Q: What does r2SCAN give for dihafnium nitride (R-3m, rhombohedral)?
A: The energy of formation is -1.3 eV per atom.

Task: estimate the r2SCAN result for Pt5Al6O12 (P-62m).
Answer: net moment 0.0 μB per atom

Q: What does r2SCAN give for the (11-1) surface of O4 Pt1 Zn2 (Cm, monoclinic) (remark: may be polar)?
A: The surface energy is 1.5 J/m².

Task: estimate the r2SCAN result for Al2(NH)(NH2)N (P21).
Answer: net moment 0.0 μB per atom

Task: estimate the r2SCAN+rVV10 result for Tl3VO4 (Imm2).
Answer: theoretical band gap 2.6 eV

Task: estimate the HSE06 result for LuBiO4 (Cmmm).
Answer: theoretical band gap 1.6 eV

Task: estimate the r2SCAN+rVV10 result for Li3Sb4O12 (P-1).
Answer: density 5.22 g/cm³, energy above competing phases 132 meV/atom and cohesive energy 4.31 eV/atom

Task: estimate the r2SCAN result for Hf4 Mg1 N2 S4 (P2/m, monoclinic).
Answer: net moment 0.0 μB per atom

Q: What does r2SCAN give for Zr6ON5 (C2/m)?
A: The theoretical band gap is 0.0 eV.

Task: estimate the HSE06 result for Cu1 S2 Sc1 (P3m1, trigonal).
Answer: theoretical least direct gap 2.68 eV
Measurements on it find a smallest direct gap of 2.3 eV (optical absorption).

Task: estimate the r2SCAN result for N3 Sr2 Ta1 (Cmcm, orthorhombic).
Answer: density 6.82 g/cm³, energy above competing phases 50 meV/atom and cohesive energy 5.63 eV/atom

Q: What does r2SCAN give for Ni15 Sc6 Si7 (R-3m, rhombohedral)?
A: The volume is 13 Å³ per atom.

Q: What does r2SCAN+U+rVV10 give for Al2 Cs2 Ni5 O14 V2 (P-1, triclinic)?
A: The volume is 13 Å³ per atom.

Q: What does r2SCAN+U+rVV10 give for B1 Co12 H25 O26 (P1, triclinic)?
A: The density is 3.04 g/cm³ and the energy above competing phases is 44 meV/atom.

Task: estimate the r2SCAN result for B2 Co1 Mo2 (Immm, orthorhombic).
Answer: density 8.93 g/cm³, energy above competing phases -8 meV/atom, cohesive energy 6.13 eV/atom and states at Fermi level 0.52 per eV per atom

Task: estimate the r2SCAN result for the (211) surface of Ho2Ge2O7 (Fd-3m).
Answer: surface energy 2.2 J/m²